DFT results

Task: estimate the DFT (PBE) result for Al$_{2}$Cu$_{2}$AgNi (P4mm).
Answer: ΔH$_{f}$ -0.2 eV atom⁻¹

Task: estimate the PET-MAD-S 1.6 (machine-learned potential) result for PdPtSi$_{2}$ (Pmn2$_{1}$).
Answer: ΔH$_{f}$ -0.6 eV atom⁻¹

Q: What does MACE-MPA-0 (machine-learned potential) give for BiAg$_{2}$O$_{3}$ (Pc)?
A: The ΔH$_{f}$ is -0.7 eV atom⁻¹.

Q: What does DFT (PBE) give for ordered Zn$_{0.5}$Hg$_{0.5}$S (Cm)?
A: The ΔH$_{f}$ is -0.4 eV atom⁻¹.

Experimentally, ZrSrO3 (Pnma) has a formation enthalpy of -1767.3 kJ/mol (298 K).
Q: What does MS2 give for ZrSrO$_{3}$ (Imma) (remark: doubtful: it includes the strain energy of another functional's geometry)?
A: The ΔH$_{f}$ is -3.5 eV atom⁻¹.

When MoN (phase not stated) is measured, the formation enthalpy is -70 kJ/mol.
Task: estimate the DFT (PBE) result for NiAs-type MoN (P63/mmc) (remark: doubtful: it includes the strain energy of another functional's geometry).
Answer: ΔH$_{f}$ -0.3 eV atom⁻¹

Q: What does DFT-LDA give for Rb$_{2}$N$_{2}$O$_{3}$Se$_{3}$ (Pm) (remark: doubtful: it includes the strain energy of another functional's geometry)?
A: The ΔH$_{f}$ is -0.6 eV atom⁻¹.

Task: estimate the PET-OMat-S (machine-learned potential) result for ordered In$_{0.6}$Al$_{0.4}$As$_{0.8}$Sb$_{0.2}$ (Cm).
Answer: ΔH$_{f}$ -0.3 eV atom⁻¹

Q: What does r2SCAN meta-GGA give for Al4AsP3 (P-43m)?
A: The ΔH$_{f}$ is -0.7 eV atom⁻¹.

Task: estimate the DFT (PBE) result for ordered YAlGe$_{0.5}$Si$_{0.5}$ (Amm2) (remark: doubtful: it includes the strain energy of another functional's geometry).
Answer: ΔH$_{f}$ -0.7 eV atom⁻¹

When Ta2O5 (phase not stated) is measured, the formation enthalpy is -2090 kJ/mol (298 K).
Q: What does DFT (PBE) give for Ta2O5 (Pmmn)?
A: The ΔH$_{f}$ is -2.9 eV atom⁻¹.

Q: What does MACE-MPA-0 (machine-learned potential) give for GdFe2Ge2 (No. 139) (remark: doubtful: it relaxed to a cell whose proportions differ from the given one's by over 8%)?
A: The ΔH$_{f}$ is -0.5 eV atom⁻¹.

Q: What does DFT-LDA give for Ti6CN5 (P2/m) (remark: doubtful: it includes the strain energy of another functional's geometry)?
A: The ΔH$_{f}$ is -2.0 eV atom⁻¹.

As measured, InAs (F-43m) has a formation enthalpy of -60 kJ/mol, or -0.31 eV/atom (298 K, thermochemical tables).
Q: What does TPSS give for wurtzite InAs (P6$_{3}$mc) (remark: doubtful: it includes the strain energy of another functional's geometry)?
A: The ΔH$_{f}$ is -0.2 eV atom⁻¹.

Task: estimate the SevenNet-l3i5 (machine-learned potential) result for Ni$_{7}$Hf$_{4}$Ge$_{6}$ (Im$\bar{3}$m).
Answer: ΔH$_{f}$ -0.6 eV atom⁻¹

Q: What does PET-OMat-S (machine-learned potential) give for Ta$_{6}$NbHfSi$_{8}$ (Amm2)?
A: The ΔH$_{f}$ is -0.3 eV atom⁻¹.